- spinel Si₃N₄, on the r2SCAN structure: evGW0 theoretical energy gap 5.59 eV; vs experimental value: band gap 4.85 eV (powder, soft X-ray emission and absorption)
- CdTe: r2SCAN theoretical energy gap 1.15 eV; vs experimental value: band gap 1.5 eV (sphalerite, at Γ)
- monoclinic Cu₂GeS₃: HSEsol theoretical energy gap 1.39 eV; vs experimental value: band gap 1.59 eV (exciton photoluminescence)
- PtSe₂ (P-3m1, no. 164): B3LYP (remark: it relaxed far from the starting structure) theoretical energy gap 2.24 eV; vs experimental value: PtSe2 (1T, P-3m1): band gap 0.62 eV (film, bilayer, scanning tunneling spectroscopy)
- Na₂Zn₃Se₄O₁₂ (C2/c, no. 15), on the r2SCAN structure: LC-ωPBE theoretical energy gap 10.56 eV
- Rb2Zn3(SeO3)4 (P21/c), on the r2SCAN structure: PBE0 theoretical energy gap 6.40 eV
- GaSm₄SbS₉ (Aea2, no. 41): r2SCAN+rVV10 (remark: 4f levels left out) theoretical energy gap 2.53 eV; vs experimental value: band gap 2.23 eV (orthorhombic)
- V₄Ba₃O₁₃ (C2/c, no. 15): HSE06 theoretical energy gap 4.68 eV